First-principles data

ordered In$_{0.4}$Ga$_{0.6}$As (Imm2) by HSE06 hybrid DFT => calculated energy gap 0.8 eV [measured: In0.4Ga0.6As (alloy, F-43m): band gap = 0.9 eV (polycrystal, direct, n-type, extrapolated to 0 K, optical absorption)]
NbNaO$_{3}$ (P4mm), +5.4% shear strain between [001] and [110] by HSE06 hybrid DFT => calculated energy gap 3.4 eV [measured: unstrained NbNaO3 (Pbcm): band gap = 3.4 eV (approximate typical value)]
spinel Ti$_{2}$ZnO$_{4}$ by r2SCAN meta-GGA (remark: doubtful: the cells may be in different spin or electronic states, so their differences needn't come from the stated change) => mean density of states in a window of roughly ±0.4 eV centred on E$_{F}$ 0.566 states/eV per atom
HgAg$_{2}$SiS$_{2}$Te$_{2}$ (C2) by r2SCAN meta-GGA => directionally averaged hole effective mass (harmonic mean) 0.848 mₑ
MgEu$_{2}$H$_{6}$ (P$\bar{3}$m1) by DFT (PBEsol) => volume 11 Å^3/atom
BiLu$_{2}$O$_{2}$ (I4/mmm) by DFT (PBEsol) => volume 19 Å^3/atom
Ni$_{3}$Co$_{2}$ (I4/mmm) by DFT (PBEsol) (remark: doubtful) => mean distance to the closest neighbouring atom 2.431 Å, c-axis lattice parameter 17.54 Å
V$_{5}$TaC$_{4}$ (P4/m) by BLYP (remark: doubtful: it includes the strain energy of another functional's geometry) => ΔH$_{f}$ -0.3 eV/atom
SnIrCoMg (F$\bar{4}$3m) by MACE-MPA-0 (machine-learned potential) => compression modulus 142 GPa
Pt$_{3}$SnZrSe$_{10}$ (P3m1), +1.6% biaxial strain in the (0001) plane, other dimensions held by vdW-DF3-opt1 => mean density of states in a window of roughly ±0.4 eV centred on E$_{F}$ 0.216 states/eV per atom
NbVO$_{4}$ (P2$_{1}$/m), +6.75% shear strain between [001] and [100] by SCAN => magnetic moment 0.3 μB per atom
C12H16Cl2AgN4O8 (P-1) by rVV10 => frequency of the lowest Γ-point optical mode (negative values denote imaginary frequencies) 33.93 cm-1
CuYSrS$_{2}$Se (Cmcm) by SCAN0 => calculated energy gap 3.0 eV
NiMo$_{2}$W (R$\bar{3}$m), on the lattice of NbMo2Ni by r2SCAN meta-GGA => mean distance to the closest neighbouring atom 2.700 Å, average distance from the W site to its 12 nearest neighbors 2.853 Å
Sn$_{5}$Ba (P6/mmm) by r2SCAN meta-GGA => ΔH$_{f}$ -0.3 eV/atom
Y3Si5N9O (Pbcm) by optB88-vdW (remark: doubtful: it includes the strain energy of another functional's geometry) => ΔH$_{f}$ -1.7 eV/atom
Ag$_{8}$SF$_{6}$ (R$\bar{3}$) by HSE12s => calculated minimum vertical band gap 1.423 eV
RhRuZrMg (F$\bar{4}$3m) by rev-vdW-DF2 => mean density of states in a window of roughly ±0.4 eV centred on E$_{F}$ 0.560 states/eV per atom
Ni$_{4}$PtMn (Cmmm) by AM05 (remark: doubtful: it includes the strain energy of another functional's geometry) => ΔH$_{f}$ -0.1 eV/atom
NiCo$_{2}$La$_{6}$ (P$\bar{3}$1m) by r2SCAN meta-GGA => volume 32 Å^3/atom
AlB2-type MoB$_{2}$, +3% biaxial strain in the (11-20) plane by DFT (PBEsol) => volume 9 Å^3/atom [measured: unstrained MoB2 (P6/mmm): volume = 8.14 Å³/atom (diffraction)]
TiCr2Pd9 (P4/mmm) by DFT (PBEsol) => ΔH$_{f}$ -0.3 eV/atom
rocksalt USb by DFT (PBEsol) => a 6.092 Å, ρ 10.57 g/cc, mean distance to the closest neighbouring atom 3.046 Å [measured: a = 6.209 Å (NaCl type), density = 9.98 g/cm³ (NaCl type)]
Al$_{2}$Cu$_{2}$PtIrHf$_{2}$ (Fmm2) by PET-MAD-S 1.6 (machine-learned potential) => ΔH$_{f}$ -0.7 eV/atom